First-principles data

| Formula | Space group | System | Theory | Volume [Å³ per atom] | observed |
|---|---|---|---|---|---|
| Cs<sub>2</sub>NaCdF<sub>6</sub> | Fm-3m, #225 | +3.6% equibiaxial strain in (001) | DFT (PBEsol) | 18.5 | - |
| HfZn<sub>2</sub> | P-3m1, #164 | - | vdW-DF3-opt2 | 16.2 | HfZn2 (Fd-3m): volume = 16.34 Å³/atom (diffraction) |
| MnPd<sub>2</sub>Pt | P4/mmm, #123 | - | revTPSS | 14.4 | - |
| RbVOCl<sub>4</sub> | C2, #5 | - | DFT (PBEsol) | 25.1 | - |
| HfTa<sub>2</sub>V<sub>3</sub>C<sub>3</sub> | P3m1, #156 | - | optPBE-vdW | 12.9 | - |
| ordered In<sub>0.5</sub>Ga<sub>0.5</sub>P<sub>0.5</sub>As<sub>0.5</sub> | R3m, #160 | -3% equibiaxial strain in (0001) | rev-vdW-DF2 | 23.6 | - |
| CsK<sub>2</sub>InCl<sub>4</sub> | P2/m, #10 | - | PET-OMAD-S (machine-learned potential) | 33.1 | - |
| Ga<sub>5</sub>Al<sub>2</sub>P<sub>3</sub>Sb<sub>4</sub> | R3m, #160 | - | PBE0 | 25.1 | - |
| SnGe2C | R3m | +2% biaxial strain in the (0001) plane | DFT (PBEsol) | 19.9 | - |
| Ba<sub>2</sub>Ir<sub>2</sub>RhAuB<sub>4</sub> | C222, #21 | - | r²SCAN+rVV10 | 17.5 | - |
| Ta2MoLi | P4/mmm | - | DFT (PBEsol) | 15.7 | - |
| OsSi<sub>4</sub>As<sub>4</sub> | P1, #1 | - | PET-OMAD-S (machine-learned potential) | 18.7 | - |